DFT results

At the GGA-PBEsol level, AlCd$_2$Zr [Fm$\bar{3}$m] shows a volume of 19.6 Å³/atom. According to GGA-PBEsol, B2 TiRu has an electron-phonon coupling constant λ of 0.140 and an electrons' mean free path at 300 K of 34.05 nm. At the MS2 level, zinc-blende gallium(III) arsenide [F$\bar{4}$3m] (biaxially strained by -1.5% in the (111) plane) shows an energy relative to the unstrained cell of 5.263 meV/atom and a mean in-plane stress, positive in tension of -2.822 GPa. At the WC level, D022 Pd$_3$Nb shows a density of states within about 0.2 eV of the Fermi level of 0.468 states/eV per atom and a mean Fermi velocity of 4.559 10⁵ m/s. According to PET-OMat-S+D3(BJ) (machine-learned potential), NaCl-type barium sulphide (biaxially strained by +2.4% in the (001) plane) has a lowest optical phonon at the zone centre (negative if imaginary) of 117.3 cm⁻¹, a mean lattice thermal conductivity at 300 K of 4.661 W/(m K), a lattice thermal conductivity across the c axis at 300 K of 4.171 W/(m K), a lattice thermal conductivity along the c axis at 300 K of 5.639 W/(m K) and a mean lattice thermal conductivity at 300 K with a single isotope of each element of 4.682 W/(m K). According to HSE06@PBE, GaAl2PSb2 [Cm] has a calculated band gap of 1.32 eV. At the GGA-PBEsol level, fcc platinum shows a bulk modulus of 290 GPa. In the lab, Pt (Fm-3m) shows a bulk modulus of 275.3 GPa. At the PET-OMAD-S (machine-learned potential) level, body-centered cubic niobium metal (external pressure of 4 GPa) shows a bulk modulus of 161 GPa. In the lab, Nb (Im-3m) at ambient pressure shows a bulk modulus of 169 GPa (298 K, isothermal, ultrasonic). At the GW (G0W0@PBE) level, half-Heusler PdScSb [F$\bar{4}$3m] (external pressure of 6 GPa) shows a calculated band gap of 0.50 eV. In experiments on PdScSb (F-43m) at ambient pressure, the band gap is 0.23 eV. According to GGA-PBEsol, LiI (lithium iodide) [Fm$\bar{3}$m] (remark: without LO-TO splitting) has a top optical phonon of 161 cm-1. In experiments on LiI (Fm-3m), the highest zone-centre phonon is 144 cm⁻¹ (film, far-infrared transmission). At the GGA-PBEsol level, Hf$_3$BPb [Pm$\bar{3}$m] shows a density of states within about 0.2 eV of the Fermi level of 0.544 states/eV per atom, a shear modulus (Hill average) of 72.45 GPa, a Young's modulus (Hill average) of 183.1 GPa, an elastic constant C11 of 264.3 GPa, an elastic constant C12 of 61.59 GPa and an elastic constant C44 of 57.72 GPa. At the GGA-PBEsol level, wurtzite aluminum nitride [P6$_3$mc] (+2.4% uniaxial deformation along [1$\bar{1}$00]) shows a longitudinal speed of sound in a polycrystal of 10.41 km/s, a transverse speed of sound in a polycrystal of 6.054 km/s and an elastic Debye temperature of 910.3 K. Experimentally, unstrained AlN (P63mc) has a longitudinal speed of sound of 11 km/s and a transverse speed of sound of 6280 m/s (ceramic). Experimentally, unstrained AlN (hexagonal, P63mc) has a Debye temperature of 950 K (from elastic constants, from polycrystalline elastic constants). At the MS2 level, rock-salt TiC [Fm-3m] (at 12 GPa) shows a calculated band gap of 0.00 eV. At the GGA-PBEsol level, ordered Ta$_{0.5}$Nb$_{0.5}$Ir$_3$ [Fm$\bar{3}$m] shows an energy of formation of -0.66 eV/atom. According to GGA-PBEsol, Cu$_2$RuNi [I4/mmm] has a lowest optical phonon at the zone centre (negative if imaginary) of 171.2 cm⁻¹. According to GGA-PBEsol, delafossite CuInO2 [R-3m] has a mean electron mass of 0.51 m_e.